LAK run on Ni8N [Fm-3m], +0.5% uniaxial strain along [001] finished: DOS near E_F (about ±0.2 eV) = 0.983 states/eV per atom, spin polarization P close to the Fermi level = -72.72 %, largest local magnetic moment (spin contribution) = 0.851 μ_B
DFT-LDA run on VRuCoIn [P4mm] finished: DOS near E_F (about ±0.2 eV) = 1.016 states/eV per atom, average electron speed at the Fermi level = 1.293 10⁵ m/s, spin polarization P close to the Fermi level = 26.65 %, largest local magnetic moment (spin contribution) = 0.748 μ_B
AM05 run on Ni2TeSe6 [P-31m] finished: DOS near E_F (about ±0.2 eV) = 0.523 states/eV per atom
PBEsol+SOC run on Mn3Ga [P63/mmc] finished: DOS near E_F (about ±0.2 eV) = 1.504 states/eV per atom, largest local magnetic moment (spin contribution) = 1.038 μ_B, maximum on-site orbital magnetic moment (absolute value) = 0.001 μ_B; vs observed: Mn3Ga (I4/mmm): ordered moment 3 μB (powder, for Mn, neutron diffraction)
optB88-vdW run on NaAuF4 [P4/mmm] finished: DOS near E_F (about ±0.2 eV) = 0.164 states/eV per atom
MS2 run on Mg2Hf2Sc [I4/mmm] finished: DOS near E_F (about ±0.2 eV) = 0.904 states/eV per atom
rev-vdW-DF2 run on SnAsTe3 [P21/m] finished: DOS near E_F (about ±0.2 eV) = 0.438 states/eV per atom
DFT (PBEsol) run on CoNi2Zn [P4mm] finished: DOS near E_F (about ±0.2 eV) = 0.861 states/eV per atom, average electron speed at the Fermi level = 2.827 10⁵ m/s, spin polarization P close to the Fermi level = -47.88 %, largest local magnetic moment (spin contribution) = 1.492 μ_B
r2SCAN+rVV10 run on Ti2CoPd2Si4 [P-3m1], +1.6% strain applied along the [11-20] axis finished: DOS near E_F (about ±0.2 eV) = 0.592 states/eV per atom, strain energy per atom = 1.720 meV atom⁻¹, stress along the uniaxial loading direction (positive for tension) = 2.159 GPa
MS-B86bl run on Rh2NiCu2Al5 [Cm] finished: DOS near E_F (about ±0.2 eV) = 0.394 states/eV per atom
r2SCAN meta-GGA run on Ba2InO4 [I4/mmm] finished: DOS near E_F (about ±0.2 eV) = 1.020 states/eV per atom
LAK run on TiCo4Pt3 [I4/mmm], pressurized to 9 GPa (remark: doubtful) finished: DOS near E_F (about ±0.2 eV) = 0.783 states/eV per atom, spin polarization P close to the Fermi level = -43.12 %, largest local magnetic moment (spin contribution) = 1.961 μ_B